## CaHf3S6F2 in R-3m
r2SCAN+rVV10 results
total magnetic moment per atom: 0.0 μ_B/atom

## Tl2NiCoCl6 in P21/m
r2SCAN+U+rVV10 results
formation energy per atom: -1.1 eV per atom

## RbK3Cl4 in Pm-3m
hybrid DFT (HSE06) results
formation energy per atom: -2.1 eV per atom

## rock-salt GdAs
r2SCAN+rVV10 results
mean atomic volume: 25 A^3/atom
observed: volume = 25.08 Å³/atom (diffraction)